DFT results

* Sr<sub>2</sub>Pt<sub>4</sub>SnGeSi<sub>2</sub> [P-4m2, No. 115]: optB88-vdW N(E) within ~0.2 eV of E<sub>F</sub> 0.433 states/eV per atom
* SrSn2Se3 [Immm]: PET-OMAD-S (machine-learned potential) B<sub>0</sub> 47 GPa
* WCo<sub>2</sub> [Fd-3m, No. 227], no spin: AM05 N(E) within ~0.2 eV of E<sub>F</sub> 1.642 states/eV per atom
* Zr<sub>8</sub>Mo [I4/mmm, No. 139]: DFT (PBEsol) formation energy per atom 0.04 eV/atom
* Mo<sub>7</sub>Ni [Im-3m, No. 229]: DFT (PBEsol) N(E) within ~0.2 eV of E<sub>F</sub> 0.888 states/eV per atom, Hill shear modulus 108.9 GPa, aggregate Young's modulus Y (VRH) 287.8 GPa, elastic modulus C<sub>11</sub> 392.1 GPa, elastic modulus C<sub>12</sub> 208.4 GPa, elastic modulus C<sub>44</sub> 122.0 GPa
* TiCrC [R3m, No. 160]: DFT (r2SCAN) ρ<sub>calc</sub> 5.401 g/cm3, average nearest-neighbor distance 1.998 Å, cell length a 5.866 Å, unit-cell edge length c 13.85 Å, ⟨d⟩ from the Cr site to its 3 NNs 1.950 Å
* SmCsSe<sub>2</sub> [R-3m, No. 166]: PET-OMat-S (machine-learned potential) (remark: without LO-TO splitting) top zone-centre optical mode 159 cm^-1
* theta-Al2Cu [I4/mcm], -2.4% biaxial strain in the (100) plane: r2SCAN+D3(BJ) atomic volume 13.7 Å^3/atom [lab value: unstrained Al2Cu (I4/mcm): volume = 14.96 Å³/atom (diffraction)]